DFT results

Compound  Symmetry  Case  Method  Remark  Result  experimental value
YRu3B2  P6/mmm  -  DFT (PBEsol)  -  unit cell dimension a 5.452 Å; cell length c 2.996 Å  a = 5.481 Å (hexagonal CeCo3B2 type)
Na2HgSn  F-43m, no. 216  neutral V_Sn, 32-atom cell  revPBE+D3(BJ)  -  electronic DOS in a window of about ±0.4 eV centered on the Fermi energy 0.237 states/eV per atom  -
La2BiGaBr3  P4/mmm, no. 123  -  DFT (PBEsol)  -  electronic DOS in a window of about ±0.4 eV centered on the Fermi energy 0.529 states/eV per atom  -
WSeS  C2/m  sheet, 2 layers  PBE+D3(BJ)  -  cleaving energy 0.6 J/m^2  -
vanadium aluminium carbide MAX phase  -  -  rSCAN  -  electronic DOS in a window of about ±0.4 eV centered on the Fermi energy 0.519 states/eV per atom  -
MoReS2Se2  Cm, no. 8  freestanding sheet, 1 layer  rev-vdW-DF2  doubtful  vacuum work function 4.9 eV  -
ordered Mg0.2Zn0.8S0.2Se0.8  R3m, no. 160  -  vdW-DF-C09  -  conduction-band effective mass 0.13 m_0  -
cubic strontium disilicide  -  (001) face, 4.9 Å film  DFT (PBE)  -  vacuum work function 3.3 eV  -
AlGe2TaO8  I-4m2  -  SevenNet-0 (machine-learned potential)  -  maximum phonon frequency at Γ (simulation cell) 964.5 cm⁻¹  -
TiRu2Al  P4/mmm  Ag substituting for Ru, 12.5% Ag  DFT (PBEsol)  doubtful  electronic DOS in a window of about ±0.4 eV centered on the Fermi energy 0.287 states/eV per atom  -
Sn5SSe9  P3m1  Cl substituting for Se (site 8 of 9), 1 in 27  PBE+D3(BJ)  -  unit cell dimension a 3.826 Å; cell length c 30.00 Å; mean distance between the dopant and its 3 nearest neighbours 2.814 Å; atomic volume change ΔΩ/Ω0 0.362 %  -
silver metaniobate  P4/mbm, no. 127  -  MACE-MPA-0 (machine-learned potential)  -  average volume per atom 13 Å³ per atom  AgNbO3 (Pbcm): volume = 12.15 Å³/atom (292 K, diffraction)